Calculated properties

| compound | space group | system | measured | theory | volume [Å³/atom] |
|---|---|---|---|---|---|
| Cr2TiW2N5 | P3m1 | (0001)-plane biaxial strain: +1% | - | GGA-PBEsol | 9 |
| LiYO2 | P4/nmm | - | LiYO2 (P21/c): volume = 12.87 Å³/atom (diffraction) | rev-vdW-DF2 | 12 |
| stannite Cu2ZnSiTe4 | I-42m | +0.8% biaxial strain in the (001) plane | - | GGA-PBEsol | 26 |
| YLuSc2O6 | P-3m1 | - | - | GGA-PBEsol | 13 |
| GeSiO4 | I41md | (001)-plane biaxial strain: -3% | - | rigid-ion Morse (force field) | 9 |
| CS2 | Pnma | - | - | HSE06+D3 | 30 |
| HfNi2Ru4Zn | Amm2 | (001)-plane biaxial strain: -2.25% | - | r2SCAN+rVV10 | 13 |
| Al2GaSb2As | I4mm | - | - | PET-OMAD-S (machine-learned potential) | 22 |
| Ge4Si7C | P3m1 | - | - | DFT-LDA | 19 |
| CrWTiHf2N5 | Imm2 | - | - | MACE-MPA-0 (machine-learned potential) | 10 |
| NbRh | P4/mmm | - | volume = 15.38 Å³/atom (diffraction) | GGA-PBEsol | 15 |
| Mg2SSe | P3m1 | - | - | r²SCAN | 24 |
| Hg8SeTe7 | Pmm2 | (001)-plane biaxial strain: -2.4% | - | r²SCAN | 34 |
| SnPb5S6 | P2/m | - | - | r²SCAN | 26 |
| Al4SiC4 | P63mc | at 4.5 GPa | Al4SiC4 (P63mc) at ambient pressure: volume = 11.20 Å³/atom (298 K, diffraction) | GGA-PBEsol | 11 |
| Cd2Hg3S2Se3 | Cm | (100)-plane biaxial strain: -3.6% | - | r²SCAN | 27 |
| ScIrCoSn | F-43m | - | - | r²SCAN | 16 |
| Li2SrNb2O7 | I4/mmm | (001)-plane biaxial strain: -0.5% | unstrained Li2SrNb2O7 (I4/mmm): volume = 11.76 Å³/atom (diffraction) | GGA-PBEsol | 12 |
| C6H2Cl4 | P21/c | - | volume = 15.63 Å³/atom (150 K, diffraction) | DFT-LDA | 14 |
| GeS2 | P42/nmc | - | GeS2 (I-42d): volume = 22.88 Å³/atom (diffraction) | r2SCAN+D3(BJ) | 22 |
| 2H-WTe2 | P63/mmc | at 4 GPa | - | r2SCAN+rVV10 | 24 |
| TaMoNiAl | F-43m | - | - | vdW-DF-C09 | 15 |
| Co2Ag3Al2 | C2/m | (001)-plane biaxial strain: -0.8% | - | MACE-MPA-0 (machine-learned potential) | 15 |
| CaBi2TiO6 | R3 | at 16 GPa | - | r²SCAN | 12 |